Computed values

| crystal | space group | functional | volume [A^3/atom] | experimental value |
|---|---|---|---|---|
| Ca3Nb4O12F2 | R-3m | r2SCAN | 13.5 | Ca3Nb4O12F2 (P4332): volume = 13.59 Å³/atom (diffraction) |